Computed values

When Cr₂NbO₈ (#12) is calculated with r2SCAN+rVV10 (remark: the magnetic order is undecided), the highest magnetic moment on any atom is 0.33 μ_B, the net magnetization is 0.08 T, the absolute value of the spin polarization at E_F is 81 % and the energy gain of the FM state over the most stable alternative spin configuration is 0.0 meV per magnetic atom.

We ran r2SCAN on CaCu3Mn2Ru2O12 (C2/m) (remark: the magnetic order is undecided) and found that its highest magnetic moment on any atom is 2.64 μ_B, its net magnetization is 0.18 T, its absolute value of the spin polarization at E_F is 98 % and its energy gain of the FM state over the most stable alternative spin configuration is -1 meV per magnetic atom.

When CdNi₆Sb (#225) is calculated with r2SCAN, the highest magnetic moment on any atom is 0.26 μ_B, the net magnetization is 0.15 T, the absolute value of the spin polarization at E_F is 47 % and the energy gain of the FM state over the most stable alternative spin configuration is 7 meV per magnetic atom.

When CrO₄₈Si₂₃ (#1) is calculated with r2SCAN (remark: the magnetic order is undecided), the highest magnetic moment on any atom is 1.47 μ_B, the net magnetization is 0.01 T and the energy gain of the FM state over the most stable alternative spin configuration is 0.0 meV per magnetic atom.

We ran r2SCAN+U+rVV10 on GaCrO3 (P21/m) and found that its highest magnetic moment on any atom is 2.43 μ_B, its net magnetization is 0.00 T and its energy gain of the FM state over the most stable alternative spin configuration is -5 meV per magnetic atom.

We ran r2SCAN+U+rVV10 on MoO₄Sr₂ (#64) and found that its highest magnetic moment on any atom is 0.99 μ_B, its net magnetization is 0.00 T and its energy gain of the FM state over the most stable alternative spin configuration is -77 meV per magnetic atom.

When La3Tl (Pm-3m) is calculated with r2SCAN (remark: the magnetic order is undecided), the highest magnetic moment on any atom is 0.23 μ_B, the net magnetization is 0.09 T, the absolute value of the spin polarization at E_F is 17 % and the energy gain of the FM state over the most stable alternative spin configuration is 3 meV per magnetic atom.

Measurements on Ca4IrO6 (R-3c) find an ordered moment of 0.42 μB (for Ir, taking the moments' arrangement from a calculation, at 4 K, by neutron diffraction, on a powder). We ran HSE06 on Ca₄IrO₆ (#167) (remark: the magnetic order is undecided) and found that its highest magnetic moment on any atom is 0.50 μ_B, its net magnetization is 0.08 T and its energy gain of the FM state over the most stable alternative spin configuration is -1 meV per magnetic atom.

We ran r2SCAN on Ni₃Ru₂ (#63) (remark: the magnetic order is undecided) and found that its highest magnetic moment on any atom is 0.56 μ_B, its net magnetization is 0.51 T, its absolute value of the spin polarization at E_F is 14 % and its energy gain of the FM state over the most stable alternative spin configuration is 4 meV per magnetic atom.

We ran HSE06 on KCr3O8 (C2/m) and found that its highest magnetic moment on any atom is 2.37 μ_B, its net magnetization is 0.00 T and its energy gain of the FM state over the most stable alternative spin configuration is -7 meV per magnetic atom.

We ran r2SCAN+rVV10 on CoTe (#194) and found that its highest magnetic moment on any atom is 1.49 μ_B, its net magnetization is 0.00 T, its absolute value of the spin polarization at E_F is 0.00 % and its energy gain of the FM state over the most stable alternative spin configuration is -14.6 meV per magnetic atom.

We ran r2SCAN+rVV10 on FeIn36Te18Se17 (P3m1) and found that its highest magnetic moment on any atom is 2.88 μ_B, its net magnetization is 0.00 T and its energy gain of the FM state over the most stable alternative spin configuration is -5 meV per magnetic atom.

We ran r2SCAN on tennantite (As₄Cu₁₂S₁₃) (remark: the magnetic order is undecided) and found that its highest magnetic moment on any atom is 0.14 μ_B, its net magnetization is 0.04 T, its absolute value of the spin polarization at E_F is 55 % and its energy gain of the FM state over the most stable alternative spin configuration is 4 meV per magnetic atom.

When Cu₁₆Ni₄₇Sn (#139) is calculated with r2SCAN, the highest magnetic moment on any atom is 0.63 μ_B, the net magnetization is 0.43 T, the absolute value of the spin polarization at E_F is 55 % and the energy gain of the FM state over the most stable alternative spin configuration is 26 meV per magnetic atom.

We ran r2SCAN on SrRh (R-3m) (remark: the magnetic order is undecided) and found that its highest magnetic moment on any atom is 0.65 μ_B, its net magnetization is 0.00 T, its absolute value of the spin polarization at E_F is 0.00 % and its energy gain of the FM state over the most stable alternative spin configuration is -2 meV per magnetic atom.

We ran PBEsol on Ba₁₅Hf₁₆MnO₄₈ (#107) (remark: the magnetic order is undecided) and found that its highest magnetic moment on any atom is 3.96 μ_B, its net magnetization is 0.05 T and its energy gain of the FM state over the most stable alternative spin configuration is 0.0 meV per magnetic atom.

When C₂CrTi (#166) is calculated with r2SCAN+rVV10 (remark: the magnetic order is undecided), the highest magnetic moment on any atom is 1.67 μ_B, the net magnetization is 0.00 T, the absolute value of the spin polarization at E_F is 0.00 % and the energy gain of the FM state over the most stable alternative spin configuration is -3 meV per magnetic atom.

When MnO₅V₂ (#63) is calculated with r2SCANh, the highest magnetic moment on any atom is 4.08 μ_B, the net magnetization is 0.00 T and the energy gain of the FM state over the most stable alternative spin configuration is -11 meV per magnetic atom.

When C₂Cr₃Ga (#194) is calculated with PBEsol, the highest magnetic moment on any atom is 0.63 μ_B, the net magnetization is 0.29 T, the absolute value of the spin polarization at E_F is 7 % and the energy gain of the FM state over the most stable alternative spin configuration is 5 meV per magnetic atom.

We ran r2SCAN on Ca₂O₆TiW (#14) and found that its highest magnetic moment on any atom is 0.51 μ_B, its net magnetization is 0.00 T, its absolute value of the spin polarization at E_F is 0.00 % and its energy gain of the FM state over the most stable alternative spin configuration is -41 meV per magnetic atom.

When Al₃Ti₅ (#140) is calculated with r2SCAN, the highest magnetic moment on any atom is 0.77 μ_B, the net magnetization is 0.00 T, the absolute value of the spin polarization at E_F is 0.00 % and the energy gain of the FM state over the most stable alternative spin configuration is -11.7 meV per magnetic atom.

We ran r2SCAN on La2YAs2 (P4/mbm) (remark: the magnetic order is undecided) and found that its highest magnetic moment on any atom is 0.11 μ_B, its net magnetization is 0.05 T, its absolute value of the spin polarization at E_F is 38 % and its energy gain of the FM state over the most stable alternative spin configuration is 3 meV per magnetic atom.

We ran r2SCAN+rVV10 on GeLa (#62) (remark: the magnetic order is undecided) and found that its highest magnetic moment on any atom is 0.06 μ_B, its net magnetization is 0.00 T, its absolute value of the spin polarization at E_F is 0.00 % and its energy gain of the FM state over the most stable alternative spin configuration is -3 meV per magnetic atom.

We ran r2SCAN on FeLa₂₈Pd₁₁ (#8) and found that its highest magnetic moment on any atom is 2.39 μ_B, its net magnetization is 0.00 T, its absolute value of the spin polarization at E_F is 0.00 % and its energy gain of the FM state over the most stable alternative spin configuration is -35 meV per magnetic atom.